{"compound": "tetragonal InAlN₂", "space_group": "No. 122", "experiment": "Al0.5In0.5N (alloy, wurtzite, P63mc): optical gap = 2.56 eV (film, sputtered on sapphire, degenerate n-type 10^20-10^21 cm-3, Burstein-Moss shifted)", "method": "r²SCAN+rVV10", "calculated electronic band gap [eV]": 1.80}
{"compound": "monoclinic BiAlB₂O₆", "space_group": "No. 15", "method": "HSE06", "calculated electronic band gap [eV]": 4.79}
{"compound": "EuZr6WO16", "space_group": "I-4m2", "method": "HSE06", "calculated electronic band gap [eV]": 0.10}
{"compound": "NaMg7Hg23BS32", "space_group": "Cm", "method": "HSEsol", "calculated electronic band gap [eV]": 1.29}
{"compound": "tetragonal CuGaSi₂P₄", "space_group": "No. 121", "method": "r2SCAN", "calculated electronic band gap [eV]": 0.68}
{"compound": "hexagonal CaHg₂", "space_group": "No. 191", "method": "r2SCAN", "calculated electronic band gap [eV]": 0.00}
{"compound": "triclinic BaZn₃(NH₂)₃ClF₄", "space_group": "No. 1", "method": "HSE06", "calculated electronic band gap [eV]": 5.01}
{"compound": "cubic ScTaC₂", "space_group": "No. 227", "method": "r2SCAN", "calculated electronic band gap [eV]": 0.00}
{"compound": "defect chalcopyrite manganese selenogallate", "experiment": "band gap = 2.5 eV (single crystal, 298 K, optical absorption edge)", "method": "HSE06", "calculated electronic band gap [eV]": 2.74}
{"compound": "monoclinic rubidium perchlorate", "space_group": "No. 11", "method": "r²SCAN+rVV10", "calculated electronic band gap [eV]": 6.59}
{"compound": "monoclinic YBi₂₂CuAl₈O₄₈", "space_group": "No. 6", "method": "r²SCANh", "calculated electronic band gap [eV]": 1.69}
{"compound": "orthorhombic La₁₂ZrPd₁₂Sn₁₁", "space_group": "No. 38", "method": "r2SCAN", "calculated electronic band gap [eV]": 0.00}